Computed values

- orthorhombic Ni5Sn (Cmmm, orthorhombic): HISS atomic volume 11.6 Å3/atom
- CsBrF2 (Pnnm): PET-MAD-S 1.6+D3(BJ) (machine-learned potential) atomic volume 27.2 Å3/atom
- monoclinic C3Cr2Ti2 (C2/m, monoclinic): MACE-MPA-0 (machine-learned potential) atomic volume 10.2 Å3/atom
- InAl2PN2 (P3m1): PET-MAD-S 1.6 (machine-learned potential) atomic volume 15.0 Å3/atom
- triclinic InPSSe3 (P1, triclinic): r²SCAN atomic volume 27.9 Å3/atom
- tetragonal Ga2GeSe (I-42d, tetragonal), at 4 gigapascals: HSE06 atomic volume 22.6 Å3/atom
- Nb2CP2 (C2/m): vdW-DF3-opt2 atomic volume 13.9 Å3/atom
- monoclinic ordered Sn0.625Si0.375 (Cm, monoclinic): r²SCAN atomic volume 29.1 Å3/atom
- Pd4InGaAl4 (C2/m), at 9 GPa: r²SCAN atomic volume 15.8 Å3/atom
- orthorhombic Cs2Mg4SSe3 (Amm2, orthorhombic): GAM atomic volume 32.6 Å3/atom
- TiPdPb (F-43m): r²SCAN atomic volume 20.6 Å3/atom
- monoclinic AgInSe2 (silver indium selenide) (C2/m, monoclinic): r²SCAN atomic volume 27.7 Å3/atom [experimental value: AgInSe2 (I-42d): volume 27.00 Å³/atom (diffraction)]